Calculated properties

La5YO9 (Cm, monoclinic), neutral interstitial Li atom (Li_i), 30 atoms/cell
functional: HSEsol
computed maximum bandgap in the neighbourhood of the Fermi energy: 4.063 eV
computed energy gap between occupied and unoccupied states: 0.827 eV
total spin magnetic moment of the cell: 1 Bohr magnetons
largest on-site spin moment: 0.031 Bohr magnetons

Cd2AsBr (R3m, rhombohedral)
functional: PBE+D4
computed maximum bandgap in the neighbourhood of the Fermi energy: 0.557 eV
computed energy gap between occupied and unoccupied states: 0.000 eV

Na3OCl (Pm-3m)
functional: DFT-r2SCAN
computed maximum bandgap in the neighbourhood of the Fermi energy: 2.878 eV
computed energy gap between occupied and unoccupied states: 2.878 eV

Y2ScGaN4 (R-3m, rhombohedral), Ca atom occupying an Y lattice site (Ca_Y), 25% Ca-doped
functional: DFT-r2SCAN
computed maximum bandgap in the neighbourhood of the Fermi energy: 1.069 eV
computed energy gap between occupied and unoccupied states: 0.000 eV

MgZn2O3 (Cm, monoclinic)
functional: PBE+D3
computed maximum bandgap in the neighbourhood of the Fermi energy: 1.741 eV
computed energy gap between occupied and unoccupied states: 1.741 eV
lab value: MgZn2O3 (alloy, P63mc): band gap = 3.99 eV (film, optical transmission)

rutile tin dioxide, neutral O interstitial (O_i), 24 atoms/cell
functional: DFT-PBE
computed maximum bandgap in the neighbourhood of the Fermi energy: 0.786 eV
computed energy gap between occupied and unoccupied states: 0.786 eV
lab value: undoped SnO2 (rutile, P42/mnm): band gap = 3.6 eV (single crystal)

Sc2InAlO6 (R3, rhombohedral), Sn atom occupying a Sc lattice site (Sn_Sc) (site 2 of 2), 1 out of 8
functional: DFT (LDA)
computed maximum bandgap in the neighbourhood of the Fermi energy: 2.541 eV
computed energy gap between occupied and unoccupied states: 0.000 eV

vacancy-ordered double perovskite rubidium hexachlorotellurate (Fm-3m, cubic), neutral Cl interstitial (Cl_i), 36 atoms/cell
functional: PBEsol0
remark: doubtful
computed maximum bandgap in the neighbourhood of the Fermi energy: 2.637 eV
lab value: undoped Rb2TeCl6 (Fm-3m): optical gap = 2.38 eV (300 K, diffuse reflectance)